First-principles data

Task: estimate the PBE+D3(BJ) result for beta-MgCl2 (P-3m1).
Answer: unit-cell edge length a 3.621 Å, cell parameter along the c axis 5.846 Å, density 2.382 g/cm³ and mean nearest-neighbour distance 2.503 Å
Measurements on it find a = 3.641, c = 5.927 Å (diffraction). Measurements on MgCl2 (R-3m) find a density of 2.3 g/cm³ (298 K).

Q: What does PBEsol give for ordered Ge0.5Si2.5N4 (R-3m, rhombohedral) (+1.5% isotropic strain within the (0001) plane) (remark: without LO-TO splitting)?
A: The ω_max(Γ) is 892 1/cm.

Q: What does PET-OMat-S (machine-learned potential) give for InGaGe (P63/mmc) (remark: doubtful: it relaxed to a cell whose proportions differ from the given one's by over 8%)?
A: The bulk modulus B is 37 GPa.

Task: estimate the HSE06@PBE result for ordered Si0.25Ge0.75C (P-43m, cubic) (-1.5% isotropic strain within the (111) plane).
Answer: calculated bandgap energy 2.46 eV

Q: What does PBEsol give for Ge3Si (P3m1) (+2.25% shear strain between [0001] and [11-20]) (remark: without LO-TO splitting)?
A: The ω_max(Γ) is 391 1/cm.

Task: estimate the PBE result for Al4AsSb3 (Cm) (-1.5% biaxial strain in the (010) plane).
Answer: volume 28.2 Å³/atom

Task: estimate the PBEsol result for MgZn3O4 (Cm).
Answer: energy relative to the Pc ordering -0.426 meV/atom

Task: estimate the PBE+D3(BJ) result for zinc monoxide (P63/mmc, hexagonal).
Answer: ΔHf -1.16 eV atom⁻¹
When ZnO (hexagonal, P63mc) is measured, the formation enthalpy is -348 kJ/mol (293 K).

Task: estimate the PET-OMat-S (machine-learned potential) result for AgCuS2 (P21/c) (remark: doubtful: it relaxed to a cell whose proportions differ from the given one's by over 8%).
Answer: volume 18.8 Å³/atom

Q: What does WC give for Zn2VGe2 (Imm2)?
A: The near-Fermi-level density of states (DOS, window half-width ≈ 0.2 eV) is 0.783 states/eV per atom, the spin polarization near the Fermi level is 15.86 % and the maximum spin magnetic moment on a single atom is 1.481 Bohr magnetons.

Task: estimate the LDA result for Mg2ZrSiO6 (R3, rhombohedral).
Answer: electron effective mass m* 0.92 m0

Q: What does PBEsol give for Mg2CrSO8 (Amm2, orthorhombic) (remark: doubtful)?
A: The electron effective mass m* is 2.64 m0.

Q: What does PBEsol give for SnSb (Pmna) (-3% biaxial strain in the (001) plane)?
A: The longest center-to-vertex distance in the Sn coordination polyhedron is 3.231 Å and the εzz (z normal to the (001) plane) is 3.195 %.

Task: estimate the LDA result for ScBiSe2Te (R3m, rhombohedral).
Answer: ΔHf -0.90 eV atom⁻¹

Task: estimate the PBEsol result for NiCo2PtAl2 (P-4m2, tetragonal).
Answer: net spin moment 0.59 Bohr magnetons per atom

Q: What does GFN1-xTB (tight binding) give for ordered WS1.25Se0.75 (Pm, monoclinic)?
A: The volume is 17.6 Å³/atom.

Task: estimate the PBE result for BaPd2PSb (P4mm, tetragonal) (-1% isotropic strain within the (001) plane).
Answer: volume 23.7 Å³/atom

Q: What does PBEsol give for WC-type NbN (P-6m2) (at 3 GPa)?
A: The volume is 10.6 Å³/atom.
In the lab, NbN (P-6m2) at ambient pressure shows a volume of 10.44 Å³/atom (diffraction).

Q: What does MACE-MPA-0 (machine-learned potential) give for MnCrF4 (Cmmm, orthorhombic)?
A: The volume is 13.5 Å³/atom.

Q: What does rev-vdW-DF2 give for Fe3CoTe4 (P-4m2, tetragonal) (+1.5% isotropic strain within the (001) plane)?
A: The unit-cell edge length a is 3.737 Å, the cell parameter along the c axis is 12.40 Å, the density is 7.067 g/cm³, the mean nearest-neighbour distance is 2.529 Å, the shortest center-to-vertex distance in the Te coordination polyhedron is 2.477 Å and the longest center-to-vertex distance in the Te coordination polyhedron is 2.581 Å.

Q: What does SCAN give for Ti4NbN5 (R-3m, rhombohedral)?
A: The near-Fermi-level density of states (DOS, window half-width ≈ 0.2 eV) is 0.397 states/eV per atom.

Q: What does PBEsol give for RuNi3Ge3Si (Pm, monoclinic)?
A: The volume is 13.2 Å³/atom.

Q: What does CHGNet 0.3.0 (machine-learned potential) give for ZrO2 (P42/nmc) (remark: without LO-TO splitting)?
A: The ω_max(Γ) is 581 1/cm.
In experiments on it, the highest zone-centre phonon is 648 cm⁻¹ (tetragonal, powder, Raman spectroscopy).

Task: estimate the PBE result for 2H-Si0.5Ge0.5 (-2.4% isotropic strain within the (0001) plane).
Answer: strain energy Es 15.80 meV/atom and mean biaxial stress (tension positive) -4.982 GPa

Q: What does PBEsol give for lithium indium ditelluride (P3m1, trigonal) (+1.5% isotropic strain within the (0001) plane)?
A: The volume is 32.6 Å³/atom.

Q: What does PET-OMAD-S (machine-learned potential) give for BaSnO2 (P4mm, tetragonal) (-2.25% isotropic strain within the (001) plane)?
A: The strain energy Es is 7.183 meV/atom and the mean biaxial stress (tension positive) is -1.424 GPa.

Q: What does PW91 give for PbGeSSe (Pmc21) (-0.5% biaxial strain in the (010) plane) (remark: doubtful)?
A: The electron effective mass m* is 0.23 m0.

Task: estimate the PBEsol result for layered hexagonal scandium(III) nitride (uniaxial [0001] strain of -3%).
Answer: mean transverse strain ε_trans 0.706 %

Task: estimate the PBE result for a 2D sheet of CoC2N2S2 (isotropic in-plane strain of +1%).
Answer: electron work function 4.50 eV

Q: What does PBEsol give for ScTlS2 (P63/mmc, hexagonal) (-1% isotropic strain within the (10-10) plane)?
A: The volume is 21.9 Å³/atom.

Q: What does LDA give for Ti5Al2C3 (R-3m, rhombohedral) (+3% isotropic strain within the (0001) plane) (remark: doubtful)?
A: The strain energy Es is 27.01 meV/atom.

Task: estimate the PBEsol+D3(BJ) result for Al4Se3S (P3m1).
Answer: electron effective mass m* 0.78 m0